First-principles data

cesium hexabromoselenate (space group Fm-3m) | HSE06@PBE | theoretical bandgap 2.66 eV
Li7TaO6 (space group R3), -1.5% [0001] uniaxial strain, lateral dimensions fixed | HSE06@PBE | theoretical bandgap 6.47 eV
Hf3Si3N8 (space group Pm) | HSE06@PBE | theoretical bandgap 3.37 eV
InAl2BP4 (space group R3m), on the lattice of InAl2BAs4 | r²SCAN+D3(BJ)-ATM | theoretical bandgap 0.37 eV
scandium oxide (space group Pna21) | DFT-HSE06 | theoretical bandgap 6.00 eV; vs lab value: Sc2O3 (bixbyite, Ia-3): band gap = 6.3 eV
Ga2AlAs3 (space group P3m1) | HSE06@PBE | theoretical bandgap 1.53 eV
Y4Sc2InGaN8 (space group Pm) | DFT-HSE06 | theoretical bandgap 1.75 eV
Au2GaAlS4 (space group I-4) | DFT-PBE | theoretical bandgap 0.30 eV
arsenopyrite (iron arsenic sulfide), (100) biaxial strain, ε = -3% | DFT (LDA) (remark: doubtful) | theoretical bandgap 0.80 eV; vs lab value: unstrained FeAsS (P21/c): band gap = 0.78 eV
GeSi5N8 (space group I-4), +1% biaxial strain in the (110) plane | DFT (LDA) | theoretical bandgap 3.45 eV
Li2NbAsO6 (space group R-3) | HSE06@PBE | theoretical bandgap 4.08 eV
Ga3AlAs2Sb2 (space group Pmm2) | HSE06@PBE | theoretical bandgap 0.73 eV
wurtzite gallium nitride, using the AlN cell parameters | B3LYP | theoretical bandgap 4.30 eV; vs lab value: unstrained GaN (wurtzite, P63mc): band gap = 3.4 eV (optical)
K2GeBr6 (space group P4/mnc) | DFT-PBE | theoretical bandgap 0.96 eV
SrCaFeBiO6 (space group F-43m) | vdW-DF-cx | theoretical bandgap 0.00 eV
FeCr2O4 (space group Fd-3m) | DFT-PBE | theoretical bandgap 0.00 eV; vs lab value: FeCr2O4 (Fddd): band gap = 2.5 eV (single crystal, 10 K, optical conductivity onset from reflectivity)